{"compound": "wurtzite AlP (21-30) surface", "method": "r2SCAN+rVV10", "E_surf [J/m²]": 1.08}
{"compound": "IrGe", "space_group": "P63/mmc", "method": "r2SCAN", "volumetric mass density [g/cm3]": 13.60, "formation energy with respect to competing phases [meV/atom]": 59, "crystal binding energy relative to isolated atoms [eV atom⁻¹]": 5.78, "electronic density of states at the Fermi level N(E_F) [per eV per atom]": 0.34}
{"compound": "NiBaO3", "space_group": "P63cm", "system": "temperature: 300, mass of: Ba, mass: 40.0", "method": "Boltzmann equation in the hybrid HSE06, with Ba's mass set to 40", "average κ_L at 300 K (HSE06 BTE, one element's mass modified) [W/(m·K)]": 11.65, "phonon thermal conductivity κ_ph in the best heat-conducting direction at 300 K from HSE06 Boltzmann transport, with the mass of one atomic species altered [W/(m·K)]": 29.23, "lattice thermal conductivity along the least conductive direction at 300 K (BTE, HSE06, atomic mass of one element changed) [W/(m·K)]": 2.86, "phonon thermal conductivity anisotropy (highest/lowest direction) at 300 K from the Boltzmann equation in HSE06, with mass substitution on one element": 10.21, "isotopically pure κ_lat at 300 K (orientational average, phonon BTE, HSE06, mass substitution on one element) [W/(m·K)]": 12.63, "mean relative phonon linewidth at 300 K (BTE, HSE06, one element's mass changed) [%]": 1.36}
{"compound": "CsXeF5", "space_group": "Pnma", "method": "r2SCAN+rVV10", "computed smallest direct gap [eV]": 4.03}
{"compound": "MoMn2Ge", "space_group": "I4/mmm", "method": "r2SCAN+rVV10", "volume [Å^3/atom]": 14.1}
{"compound": "Al4MgTe7 (1 0 0) surface", "space_group": "P21", "method": "r2SCAN", "E_surf [J/m²]": 0.33}
{"compound": "GeSiB5", "space_group": "C2", "system": "(20-1) surface", "method": "r2SCAN+rVV10", "E_surf [J/m²]": 2.19}
{"compound": "IrMnSi3", "space_group": "Pbcn", "system": "temperature: 300", "method": "Boltzmann equation in r2SCAN", "Tr(κ_L)/3 at 300 K from DFT (r2SCAN) and the Boltzmann transport equation [W/(m·K)]": 4.32, "minimum principal component of κ_ph(300 K) from the BTE at the r²SCAN level [W/(m·K)]": 3.74, "lattice thermal conductivity anisotropy ratio κ_max/κ_min at 300 K (BTE, r2SCAN)": 1.45, "r2SCAN Boltzmann-equation mean phonon linewidth relative to frequency at 300 K [%]": 1.70, "Wigner coherence term as a fraction of the total lattice thermal conductivity at 300 K (r2SCAN, Boltzmann transport) [%]": 10.00}
{"compound": "RuReB2 (20-21) surface", "space_group": "P-6m2", "method": "r2SCAN", "E_surf [J/m²]": 3.20}
{"compound": "1T-CoTe2", "method": "r2SCAN+rVV10", "volume [Å^3/atom]": 22.5, "observed": "CoTe2 (Pnnm): volume = 21.60 Å³/atom (diffraction)"}
{"compound": "Sn3ZrO8", "space_group": "P2/c", "method": "r2SCAN", "net magnetization [μ_B/atom]": 0.00}
{"compound": "AgPd7Ca8", "space_group": "Pm-3m", "method": "PBEsol", "computed band gap [eV]": 0.00}